Calculated properties

Within LDA, ScLuO3 (space group R-3c) is found to have an E_form of -3.63 eV per atom.
Within PET-OMat-S (machine-learned potential), InN (space group F-43m) (at 3 GPa) is found to have a G_Hill of 54.56 GPa, a Hill-averaged Young's modulus of 144.0 GPa and an enthalpy difference with respect to wurtzite of 5.28 meV atom⁻¹.
MnSn2 (space group I4/mcm) (-0.75% equibiaxial strain in (100)) was studied in WC, where its net magnetic moment μ equals 0.68 μ_B/atom.
InGaAl3P5 (space group Imm2) (-2.4% equibiaxial strain in (010)) was studied in GGA-PBEsol, where its cell parameter a equals 3.824 Å, its b equals 3.990 Å, its cell length c equals 27.07 Å, its crystal density equals 3.381 g/cm³, its average nearest-neighbour interatomic distance equals 2.354 Å and its minimum distance from In to its nearest neighbors equals 2.483 Å.
B2 YAg was studied in GGA-PBEsol (remark: without LO-TO splitting), where its highest optical phonon frequency at Γ equals 124 cm⁻¹.
Within GGA-PBEsol, InAl2GaPAs3 (space group Pm) (+1% equibiaxial strain in (001)) is found to have an electron band mass of 0.08 m₀.
CSi2O6 (space group C2) was studied in GGA-PBE, where its lowest q = 0 optical phonon frequency ν_opt (minus sign if imaginary) equals 126.3 cm⁻¹.
CuLi2F3 (space group Immm) (at a pressure of 4.5 GPa) was studied in PBE+D4 (remark: doubtful: the gap is so narrow that the bands may be crossed or inverted), where its calculated Eg (direct) equals 0.812 eV.
half-Heusler LiZnN (-0.8% equibiaxial strain in (110)) was studied in CHGNet 0.3.0 (machine-learned potential), where its atomic volume equals 9.9 Å^3/atom. When unstrained LiZnN (F-43m) is measured, the volume is 9.67 Å³/atom (diffraction).
LaAlGa2S6 (space group P4/mmm) was studied in GGA-PBE (remark: doubtful: it includes the strain energy of another functional's geometry), where its E_form equals -0.52 eV per atom.
Within rev-vdW-DF2, CdSiSb2 (space group R3m) is found to have a calculated energy gap of 0.00 eV.
Within GGA-PBEsol, SnPbTe2 (space group R-3m) is found to have a crystal density of 7.479 g/cm³, an average nearest-neighbour interatomic distance of 3.166 Å, a cell parameter a of 4.499 Å, a cell length c of 22.08 Å and a Pb-site bond length averaged over the 6 nearest neighbours of 3.219 Å.
Within HSE, PbTiO3 (space group Amm2) is found to have a calculated energy gap of 3.35 eV.
Within GGA-PBEsol, Te2MoO9 (space group Cmmm) (at a pressure of 9 GPa) is found to have an atomic volume of 13.9 Å^3/atom.
CuO (space group P42/mmc) was studied in WC, where its atomic volume equals 10.7 Å^3/atom. Experiment gives CuO (C2/c) a volume of 10.13 Å³/atom (diffraction).
A 2D sheet of PbO (uniaxially strained in-plane by +3%, normal to a shortest lattice vector) was studied in GGA-PBE, where its E_vac − E_CBM equals 2.04 eV.
Pb3ZrSn2O9 (space group P4mm) (fixed Pb3ZrTi2O9 cell) was studied in optB88-vdW, where its directionally averaged hole effective mass (harmonic mean) equals 0.727 m₀.
NbAs (space group I41md) was studied in rev-vdW-DF2, where its E_form equals -0.64 eV per atom.
Within LDA, ZrTi2NbSi8 (space group Pmm2) is found to have an atomic volume of 14.4 Å^3/atom.
galena (PbS) (+1.5% equibiaxial strain in (001), other strain components zero) was studied in PET-OMat-S (machine-learned potential), where its lowest q = 0 optical phonon frequency ν_opt (minus sign if imaginary) equals -42.31 cm⁻¹.
SmSI-type HfNCl (+0.5% equibiaxial strain in (0001)) was studied in PBE+D3(BJ) (remark: without LO-TO splitting), where its highest optical phonon frequency at Γ equals 618 cm⁻¹. In experiments on unstrained HfNCl (R-3m), the highest zone-centre phonon is 633 cm⁻¹ (Raman spectroscopy).
Within GGA-PBE, 4H-ZnS (-1.5% equibiaxial strain in (0001)) is found to have an E_strained − E_unstrained of 4.813 meV atom⁻¹ and an average in-plane stress (tensile positive) of -2.304 GPa.
ordered Si0.5Ge0.5C7 (space group Imm2) (-0.75% equibiaxial strain in (100)) was studied in CHGNet 0.3.0 (machine-learned potential), where its atomic volume equals 6.7 Å^3/atom.
Within MACE-MPA-0+D3(BJ) (machine-learned potential), ordered Mg0.5Zn0.5I2 (space group P2/m) is found to have a G_Hill of 10.63 GPa, a Hill-averaged Young's modulus of 27.00 GPa and a Poisson's ratio νH in the Hill approximation of 0.270.
Within GGA-PBEsol, TiPbCSn (space group P3m1) (at 2 GPa) is found to have an atomic volume of 19.9 Å^3/atom.
Sn6SiO8 (space group P63mc) (-0.8% equibiaxial strain in (0001)) was studied in GGA-PBEsol, where its electron band mass equals 0.34 m₀.
HfNiSi (space group F-43m) was studied in optB86b-vdW, where its atomic volume equals 15.9 Å^3/atom.
Within rVV10, GeBi2S2Te2 (space group R3m) (at a pressure of 0.5 GPa) is found to have a cell parameter a of 4.190 Å, a cell length c of 39.54 Å, a crystal density of 6.711 g/cm³, an average nearest-neighbour interatomic distance of 2.889 Å, a minimum distance from Te to its nearest neighbors of 3.122 Å and a longest Te bond length in the first coordination shell of 3.179 Å.
Within r²SCAN, ordered Mg0.75Cd0.25O (space group Pm-3m) is found to have an electron band mass of 0.28 m₀.
ordered ZnS0.5Se0.5 (space group P3m1) (-2.4% equibiaxial strain in (0001)) was studied in LDA, where its E_strained − E_unstrained equals 11.79 meV atom⁻¹ and its average in-plane stress (tensile positive) equals -3.991 GPa.
MoVP2Br2 (space group P-6m2) was studied in LDA, where its calculated energy gap equals 0.00 eV.
CsMnI3 (space group P63/mmc) was studied in MACE-MPA-0 (machine-learned potential), where its atomic volume equals 42.8 Å^3/atom. In the lab, it shows a volume of 40.42 Å³/atom (diffraction).